Compound & Symmetry & experimental value & Method & Remark & Result \\
\hline
hexagonal Sc$_6$ZrGe & P-6m2 & - & r²SCAN & - & maximum local magnetic moment 0.36 μB; magnetization 0.17 T; absolute spin polarisation at the Fermi level 8 %; energy of the lowest non-ferromagnetic order relative to the ferromagnetic state 29 meV per magnetic atom \\
monoclinic SrRuOF$_4$ & C2/c & - & r²SCAN & - & maximum local magnetic moment 0.78 μB; magnetization 0.00 T; energy of the lowest non-ferromagnetic order relative to the ferromagnetic state -135.4 meV per magnetic atom \\
orthorhombic NaV$_2$F$_7$ & Imma & - & r2SCAN+U+rVV10 & - & maximum local magnetic moment 1.55 μB; magnetization 0.33 T; energy of the lowest non-ferromagnetic order relative to the ferromagnetic state 1 meV per magnetic atom \\
orthorhombic CsNiMnF$_6$ & Imma & - & r2SCAN+U & - & maximum local magnetic moment 3.30 μB; magnetization 0.00 T; energy of the lowest non-ferromagnetic order relative to the ferromagnetic state -10 meV per magnetic atom \\
hexagonal KVCl$_3$ & P6$_3$/mmc & - & GGA-PBE & - & maximum local magnetic moment 2.24 μB; magnetization 0.00 T; energy of the lowest non-ferromagnetic order relative to the ferromagnetic state -216 meV per magnetic atom \\
tetragonal LaMnO$_4$ & I4$_1$/amd & - & GGA-PBE & - & maximum local magnetic moment 1.34 μB; magnetization 0.00 T; energy of the lowest non-ferromagnetic order relative to the ferromagnetic state -11.5 meV per magnetic atom \\
Li2AlCrO4 & P2/m & - & r2SCAN+U & - & maximum local magnetic moment 2.41 μB; magnetization 0.00 T; energy of the lowest non-ferromagnetic order relative to the ferromagnetic state -37.8 meV per magnetic atom \\
Nd2NiRuO6 & P21/c & - & r²SCAN & 4f moments left out & maximum local magnetic moment 1.58 μB; magnetization 0.00 T; energy of the lowest non-ferromagnetic order relative to the ferromagnetic state -23 meV per magnetic atom \\
hexagonal Gd$_6$FeBi$_2$ & P-62m & - & r²SCAN & - & maximum local magnetic moment 7.52 μB; magnetization 2.05 T; absolute spin polarisation at the Fermi level 44 % \\
HgFe2NbO6 & P-1 & - & r2SCAN+U & - & maximum local magnetic moment 3.91 μB; magnetization 0.00 T; energy of the lowest non-ferromagnetic order relative to the ferromagnetic state -108 meV per magnetic atom \\
hexagonal U$_2$RuSi$_3$ & P6/mmm & - & r²SCAN & - & maximum local magnetic moment 2.31 μB; magnetization 0.00 T; absolute spin polarisation at the Fermi level 0.0 %; energy of the lowest non-ferromagnetic order relative to the ferromagnetic state -55 meV per magnetic atom \\
rhombohedral CoMnSe$_3$ & R3c & - & r²SCAN & - & maximum local magnetic moment 3.67 μB; magnetization 0.50 T; absolute spin polarisation at the Fermi level 91 %; energy of the lowest non-ferromagnetic order relative to the ferromagnetic state 65 meV per magnetic atom \\
monoclinic CaFeO(AsO$_4$) & C2/c & - & HSE & - & maximum local magnetic moment 3.88 μB; magnetization 0.00 T; energy of the lowest non-ferromagnetic order relative to the ferromagnetic state -136 meV per magnetic atom \\
MnBeAs & Pnma & - & r2SCAN+rVV10 & - & maximum local magnetic moment 3.78 μB; magnetization 0.00 T; absolute spin polarisation at the Fermi level 0.0 %; energy of the lowest non-ferromagnetic order relative to the ferromagnetic state -5 meV per magnetic atom \\
cubic ScTaFe$_4$ & F-43m & ScTaFe4 (alloy, P63/mmc): ordered moment = 0.38 μB (for Fe, 1.5 K, neutron powder diffraction) & GGA-PBE & - & maximum local magnetic moment 1.82 μB; magnetization 0.87 T; absolute spin polarisation at the Fermi level 12 %; energy of the lowest non-ferromagnetic order relative to the ferromagnetic state 63 meV per magnetic atom \\
triclinic AgPd(SeO$_4$)$_2$ & P-1 & - & r²SCAN & - & maximum local magnetic moment 0.56 μB; magnetization 0.00 T; energy of the lowest non-ferromagnetic order relative to the ferromagnetic state -5 meV per magnetic atom \\
orthorhombic LiFeN & Pmma & - & r²SCAN & - & maximum local magnetic moment 2.32 μB; magnetization 0.00 T; absolute spin polarisation at the Fermi level 0.0 % \\
cubic ScCo$_2$Al & Fm-3m & - & r²SCAN & the magnetic order is undecided & maximum local magnetic moment 0.64 μB; magnetization 0.00 T; absolute spin polarisation at the Fermi level 0.0 %; energy of the lowest non-ferromagnetic order relative to the ferromagnetic state -1.2 meV per magnetic atom \\
K4MnO3I2 & C2/m & - & r2SCAN+rVV10 & - & maximum local magnetic moment 2.40 μB; magnetization 0.00 T; energy of the lowest non-ferromagnetic order relative to the ferromagnetic state -159 meV per magnetic atom \\
triclinic Ca$_2$MnMoO$_6$ & P-1 & - & r2SCAN+U & the magnetic order is undecided & maximum local magnetic moment 4.01 μB; magnetization 0.00 T; energy of the lowest non-ferromagnetic order relative to the ferromagnetic state -1 meV per magnetic atom \\
monoclinic Ba$_4$Gd$_2$Co$_2$O$_{11}$ & C2 & - & r²SCAN & - & maximum local magnetic moment 6.77 μB; magnetization 0.15 T \\
rhombohedral K$_2$Mn$_2$O$_3$(SeO$_3$)$_2$ & R3m & - & r2SCAN+U & - & maximum local magnetic moment 2.60 μB; magnetization 0.00 T; energy of the lowest non-ferromagnetic order relative to the ferromagnetic state -62 meV per magnetic atom \\
monoclinic Cu(OH)F & P2$_1$/c & - & r2SCANh & - & maximum local magnetic moment 0.76 μB; magnetization 0.00 T; energy of the lowest non-ferromagnetic order relative to the ferromagnetic state -11 meV per magnetic atom \\
Co5Se4 & R3m & - & r²SCAN & - & maximum local magnetic moment 2.36 μB; absolute spin polarisation at the Fermi level 26 % \\